Computed values

| compound | space group | case | method | V/N [A^3/atom] | measured |
|---|---|---|---|---|---|
| BiNi2Sn | P-6m2 | under 4 GPa | GGA-PBEsol | 17.2 | - |
| AlB2-type yttrium diboride | P6/mmm | -1% biaxial strain parallel to (0001) | r²SCAN | 12.0 | unstrained YB2 (P6/mmm): volume 11.98 Å³/atom (diffraction) |
| N2TiVW2 | C222_1 | -3% biaxial strain parallel to (001) | PET-OMat-S (machine-learned potential) | 11.4 | - |
| Au3PtSn4 | P2/m | - | GGA-PBEsol | 21.8 | - |
| AsBrMnNi | P3m1 | under 4 GPa | GGA-PBEsol | 16.0 | - |
| cubic cobalt(II,III) oxide | - | - | PET-OMat-S (machine-learned potential) | 9.6 | volume 9.43 Å³/atom (301 K, diffraction) |
| Hf2S6Zr | P-3m1 | - | MACE-MPA-0+D3(BJ) (machine-learned potential) | 21.7 | - |
| KTlO2 | Fd-3m | - | GGA-PBEsol | 27.5 | - |
| Al4GaN6Sc | Cm | - | PET-MAD-S 1.6 (machine-learned potential) | 11.2 | - |
| cubic perovskite lanthanum ferrite | - | - | AM05 | 11.0 | LaFeO3 (Pnma): volume 12.10 Å³/atom (50 K, diffraction) |
| SbZn2 | P4/nmm | - | PET-OMat-S (machine-learned potential) | 19.8 | - |
| CNbTa | P3m1 | - | LDA | 13.5 | - |
| In2LuMnNi4 | R-3m | - | PET-OMat-S (machine-learned potential) | 15.2 | - |
| Br2IRb | P4/mmm | - | GGA-PBE | 59.3 | - |
| half-Heusler BiCuMg | F-43m | - | PW91 | 22.2 | - |
| ordered Sn0.5Ge0.5 | P6_3mc | +2.4% biaxial strain parallel to (11-20) | GGA-PBE | 31.0 | - |
| SnGeO4 | Cmmm | - | SevenNet-l3i5 (machine-learned potential) | 11.2 | - |
| Ga2Al2SbAs3 | R3m | +3% biaxial strain in the (11-20) plane | GGA-PBEsol | 25.4 | - |
| Pd2GeSi | P21/m | +2.4% biaxial strain in the (001) plane | PET-OMat-S (machine-learned potential) | 16.2 | - |
| tantalum pentoxide (Ta2O5) | Cmmm | -1.2% biaxial strain parallel to (001) | GGA-PBEsol | 13.5 | unstrained Ta2O5 (Pmmm): volume 12.73 Å³/atom (diffraction) |
| AsGa5N4 | R3m | - | GGA-PBEsol | 13.2 | - |
| Na2ThN2 | P-3 | at 6 GPa | r²SCAN | 14.8 | - |
| AgAuIn | P6_3/mmc | - | GGA-PBEsol | 18.4 | - |
| ordered In0.5GaAl0.5O3 | Cm | uniaxial strain ε = +2% along [010] | SevenNet-l3i5 (machine-learned potential) | 11.6 | - |